DFT results

Calculations on the (010) surface of CdBiO2Br (space group P21/m) (8.4 Å film) with r²SCAN+D4 (remark: doubtful: it includes the strain energy of another functional's geometry) yield an E_surf of 0.60 J m-2.
With DFT-PBE, we obtain for rhombohedral PbSnSSe (11-20) (space group R3m, no. 160) (6.4 Å thick film) a ⟨dNN⟩ of 2.652 angstrom, a slab thickness between the outermost nuclei of 4.190 angstrom and a minimum nearest-neighbour distance of 2.538 angstrom.
Calculations on zinc at the aluminum position (next to 8 Al and 4 Cu) in monoclinic Al2Cu (space group P2/m, no. 10) (1/24 substitution) with LAK (remark: doubtful: it includes the strain energy of another functional's geometry) yield an energy of substitution of 0.15 eV.
Calculations on a neutral Si vacancy (site 4 of 5) in SiGe (space group P1) (30-atom cell, Ge-rich) with LAK (remark: doubtful: it includes the strain energy of another functional's geometry) yield a ΔEf of 3.14 eV.
With DFT (r2SCAN), we obtain for a neutral vacancy on the iridium sublattice in tetragonal LaIrSi3 (space group I4mm, no. 107) (25-atom supercell, elemental reference states) a ΔEf of 3.99 eV.
With DFT-PBE, we obtain for rhombohedral PdFe (11-20) (space group R-3m, no. 166) (6.8 Å thick film) a ⟨dNN⟩ of 2.583 angstrom, a slab thickness between the outermost nuclei of 5.436 angstrom and a minimum nearest-neighbour distance of 2.480 angstrom.
Calculations on a sheet of Sb2SSeTe (space group R3m) (3 layers) with PBE+D3(BJ) yield a ⟨dNN⟩ of 2.826 angstrom, a thickness excluding van der Waals radii of 25.91 angstrom and a mean interlayer distance of 9.442 angstrom.
Calculations on antimony at the silicon position in β-trisilicon tetranitride (1/18 substitution) with DFT-PBEsol yield an energy of substitution of 6.81 eV.
With PET-OMAD-S (machine-learned potential), we obtain for monoclinic GaAl2 (100) (space group C2/m, no. 12) (14.0 Å thick film) an E_surf of 0.71 J m-2.
With AM05, we obtain for the (001) surface of rock-salt ScN (space group Fm-3m) (15.7 Å film) (remark: doubtful: it includes the strain energy of another functional's geometry) an E_surf of 1.24 J m-2.
Calculations on LiNbO2 (space group P63/mmc) with PET-OMat-S (machine-learned potential) yield a cell volume per atom of 9.9 Å³/atom. In experiments on LiNbO2 (P63/mmc), the volume is 9.66 Å³/atom (diffraction).
With DFT (LDA), we obtain for an atomically thin sheet of trigonal InGaSeTe (space group P3m1, no. 156) (thickness of 2 layers) an E_vac − E_VBM of 5.16 eV.
With DFT-PBE, we obtain for a neutral C-on-N antisite (next to 3 Nb and 3 W) in NbW2CN2 (space group P3m1) (24-atom cell) a DOS near EF (about ±0.4 eV) of 0.229 states/eV per atom.
Calculations on calcium at the scandium position in trigonal Sc2Ge2Te5 (space group P-3m1, no. 164) (1/8 substitution) with rev-vdW-DF2 yield an energy of substitution of 0.45 eV.
With hybrid DFT (HSE06), we obtain for orthorhombic Pb3SSe2 (001) (space group Immm, no. 71) (12.8 Å thick film) an electron affinity χ of 3.55 eV.
Calculations on 4H-copper (0001) (14.7 Å thick film) with DFT-PBE yield a DOS near EF (about ±0.2 eV) of 0.338 states/eV per atom.
With DFT (LDA), we obtain for a (001)-oriented slab of barium dichloride (~9 Å thick, outermost Cl replaced by I) an E_vac − E_VBM of 6.64 eV.
Calculations on a (101)-oriented slab of NiFe (~8 Å thick, outermost Fe replaced by Mn) with DFT-PBE yield a vacuum work function of 4.65 eV.
Calculations on rhombohedral GaAlO3 (11-20) (space group R3c, no. 161) (9.8 Å thick film) with HSE06@PBE yield an E_vac − E_VBM of 8.40 eV.
With SCAN, we obtain for zirconium at the gallium position in α-gallia (25% Zr doping) a calculated largest Eg near the Fermi energy of 2.852 eV and a calculated E_gap (HOMO-LUMO) of 0.000 eV. Experimentally, undoped Ga2O3 (α, corundum, R-3c) has a band gap of 5.1 eV.
With DFT-PBE, we obtain for hexagonal SrAgAs (11-20) (space group P6_3/mmc, no. 194) (4.4 Å thick film) an E_vac − E_VBM of 3.77 eV.
With DFT-PBEsol, we obtain for a neutral Sr vacancy in SrN2 (space group I4/mmm) (24-atom cell) a DOS near EF (about ±0.4 eV) of 0.510 states/eV per atom.
With r²SCAN+rVV10, we obtain for antimony at the molybdenum position in triclinic WMoSe4 (space group P-1, no. 2) (1/4 substitution) (remark: doubtful) a total magnetic moment per cell of 1 μB.
Calculations on neutral interstitial chromium in rhombohedral GeCrTe3 (space group R-3, no. 148) (30-atom supercell, elemental reference states) with PET-OMat-S (machine-learned potential) (remark: doubtful: it includes the strain energy of another functional's geometry) yield a ΔEf of 0.88 eV.